LDA gives a sheet of GeSb2SeTe3 (Cm) (1 layer) a calculated energy band gap of 0.18 eV.

GGA-PBE predicts that W2CoPtP2 (Pmn21) has a calculated energy band gap of 0.00 eV.

PW91 predicts that the (1 1 1) facet of cubic SrF$_2$ (Fm$\bar{3}$m, cubic) (16.9 Å film) has a calculated energy band gap of 6.34 eV.

GGA-PBEsol gives the (11$\bar{2}$0) facet of SnNiAuIn (P3m1, trigonal) (8.3 Å film) a calculated energy band gap of 0.00 eV.

HSE06@PBE gives quartz (SiO$_2$) (P3$_1$21, trigonal) a calculated energy band gap of 7.59 eV. As measured, SiO2 (P3121) has a band gap of 9.0 eV (quartz, approximate).

HSE06 predicts that Al$_3$ScGa$_4$O$_{12}$ (P1, triclinic) has a calculated energy band gap of 5.01 eV.

HSE06@PBE gives GaAlN2 (P3m1) a calculated energy band gap of 4.40 eV.

HSEsol predicts that the (11$\bar{2}$0) facet of rhombohedral GeTe (8.5 Å film) has a calculated energy band gap of 1.00 eV. Experiment gives bulk GeTe (R3m) an optical gap of 0.8 eV (crystalline, approximate absorption edge, probably Burstein-shifted above the true gap).

GGA-PBE predicts that the (11$\bar{2}$0) facet of TaC (P6$_3$mc, hexagonal) (6.9 Å film) has a calculated energy band gap of 0.00 eV.

GGA-PBEsol gives Ta3Nb3C4N2 (C2) a calculated energy band gap of 0.00 eV.

LDA gives NbTaN (P4/nmm, tetragonal) a calculated energy band gap of 0.00 eV.

r²SCAN gives a (001) film of Sn (about 9 Å thick) a calculated energy band gap of 0.00 eV.

PBE0@PBE predicts that Zn$_3$S$_2$Se (Imm2, orthorhombic) has a calculated energy band gap of 3.67 eV.

GLLB-SC predicts that a sheet of MoSeS (Pm, monoclinic) (1 layer) has a calculated energy band gap of 2.21 eV. Experimentally, MoSeS (P3m1) has an optical gap of 1.68 eV (film, 1 layer, photoluminescence).

GGA-PBEsol predicts that Pb3C2Ge (P3m1) has a calculated energy band gap of 0.00 eV.

LDA (VWN) predicts that In$_4$TeSe$_2$S (Pm, monoclinic) has a calculated energy band gap of 0.15 eV.

HSE06 gives Ti$_2$SrBaO$_6$ (R3m, rhombohedral) a calculated energy band gap of 3.57 eV. As measured, Ti2SrBaO6 (alloy, Pm-3m) has a band gap of 3.46 eV (film, optical absorption edge).

PBE+D4 predicts that Ga$_3$AlTe$_2$Se$_2$ (Cm, monoclinic) has a calculated energy band gap of 0.47 eV.

PBE+D3 predicts that a sheet of GaInSSe (R3m, rhombohedral) (3 layers) (remark: doubtful: the cell may not be fully relaxed) has a calculated energy band gap of 0.73 eV.

PBE0 gives Ga$_3$AlN$_4$ (P$\bar{4}$3m, cubic) a calculated energy band gap of 4.39 eV. In experiments on Ga3AlN4 (alloy, P63mc), the band gap is 3.95 eV (film, 106 nm, 300 K, spectroscopic ellipsometry).

HSE06 gives Ge$_4$S$_7$Se (P3m1, trigonal) (remark: doubtful: the step to a band edge, which was taken from another method's bands, may not hold here) a calculated energy band gap of 0.29 eV.

HSE03 gives the (11$\bar{2}$0) facet of AuLaO$_2$ (R$\bar{3}$m, rhombohedral) (7.8 Å film) a calculated energy band gap of 3.38 eV.

PBE+D3(BJ) predicts that a sheet of As$_2$Se$_3$ (C2/m, monoclinic) (1 layer) has a calculated energy band gap of 0.77 eV. When bulk As2Se3 (amorphous) is measured, the optical gap is 1.75 eV (approximate).

PBE+D3 gives Ga$_3$In$_2$AlAs$_6$ (P31m, trigonal) a calculated energy band gap of 0.00 eV.

WC predicts that hexagonal Lu$_2$O$_3$ has a calculated energy band gap of 3.75 eV. Experimentally, Lu2O3 (Ia-3) has a band gap of 5.5 eV.

GGA-PBE predicts that TiVO4 (Pc) has a calculated energy band gap of 0.00 eV.

PBE0@PBE predicts that a sheet of Janus SnSSe (P3m1, trigonal) (2 layers) has a calculated energy band gap of 2.15 eV. In the lab, SnSSe (alloy, P-3m1) shows a band gap of 1.59 eV (nanostructure, diffuse reflectance).

GGA-PBEsol gives the (11$\bar{2}$0) facet of SnHgN$_2$ (P3m1, trigonal) (3.5 Å film) a calculated energy band gap of 0.00 eV.

HSE06 predicts that a nanosheet of Al₄TeSeS₂ has a calculated energy band gap of 2.28 eV.

GGA-PBE predicts that SnZnMgO$_4$ (Pmc2$_1$, orthorhombic) has a calculated energy band gap of 1.59 eV.

PBE0@PBE predicts that a sheet of 3R-WS2 (R3m) (5 layers) has a calculated energy band gap of 2.08 eV. Experiment gives WS2 (R3m) an optical gap of 2.02 eV (film, 1 layer, photoluminescence band centre).

GGA-PBEsol predicts that the (1 1 0) facet of thortveitite-type Mg$_2$As$_2$O$_7$ (10.2 Å film) has a calculated energy band gap of 3.47 eV.